HSE06 run on monoclinic Mg2SeTe (Cm), Cm configuration finished: E_f = -1.21 eV per atom
vdW-DF-cx run on monoclinic Ni4Co2AuIn3 (Pm), +1.5% (001) biaxial strain finished: magnetization M = 0.39 μB per atom
PET-OMat-S (machine-learned potential) run on Mg2Hg2ZnSe5 (R3m) finished: elastic stiffness coefficient c44 = 14.70 GPa, ν_VRH = 0.335, aggregate compressional wave velocity VP = 3.510 km s⁻¹, transverse acoustic velocity vT in polycrystalline form = 1.747 km s⁻¹, Debye temperature from elastic wave velocities = 192.7 K
r2SCAN run on In2Si2O7 (C2/m), -1.5% biaxial strain in the (010) plane finished: mean atomic volume = 11.9 A^3/atom [experiment: unstrained In2Si2O7 (C2/m): volume 11.89 Å³/atom (300 K, diffraction)]
HSE06 run on cubic TiCu5 (F-43m), +1% strain applied along the [110] axis finished: computed band gap = 0.00 eV
PBEsol+DMFT run on Ni3In2Se2 (R-3m) finished: maximum long-time d-shell magnetic moment in the paramagnetic phase = 0.074 μB, maximum equal-time d-shell moment = 0.981 μB, effective mass enhancement = 1.305
PBEsol run on rhombohedral Ni6Se (R-3m) finished: computed band gap = 0.00 eV
rVV10 run on Ti3VS6Se2 (P3m1) finished: mean atomic volume = 20.0 A^3/atom